Calculated properties

rock-salt MgS in Fm-3m
functional: DFT (PBEsol)
volume: 17.4 Å³ per atom
lab value: volume = 17.61 Å³/atom (diffraction)

Cr2Y5B7 in Cmmm
functional: DFT (PBE)
largest single-site spin moment (m_max): 1.020 μ_B

TiSnO4 in I4_1md, at the lattice parameters of GeTiO4
functional: DFT (PBE)
lowest optical phonon frequency at Γ (imaginary shown as negative): -106.3 cm⁻¹
⟨ε∞⟩: 5.555

SnFe2Mg2Sb in Pnma
functional: DFT (PBE)
net magnetization: 0.70 μB per atom

Ag3IrTi4 in P4/mmm
functional: DFT (PBEsol)
density of states N(E) averaged over approximately EF ± 0.2 eV: 1.294 states/eV per atom

ω-titanium
functional: spline MEAM (force field)
energy relative to the body-centred cubic (bcc) structure: -116.0 meV/atom

CaF2-type nickel disilicide
functional: rSCAN
volume: 13.0 Å³ per atom
lab value: volume = 13.17 Å³/atom (diffraction)

LiBaF3 in Pm-3m
functional: DFT (PBEsol)
Poisson's ratio (Hill): 0.250
polycrystalline longitudinal elastic wave velocity vl: 5.151 km/s
shear sound speed (polycrystalline): 2.973 km/s
Debye temperature derived from elastic moduli: 424.9 K
lab value: Poisson's ratio = 0.244 (single crystal, 293 K, Hill average of single-crystal constants, ultrasonic pulse), longitudinal speed of sound = 5.082 km/s (cubic, 293 K, Hill average of single-crystal elastic constants, ultrasonic pulse), transverse speed of sound = 2.956 km/s (single crystal, 293 K, Hill average of single-crystal constants, ultrasonic pulse), Debye temperature = 417.9 K (single crystal, 293 K, from elastic constants, from Hill average velocities, ultrasonic pulse)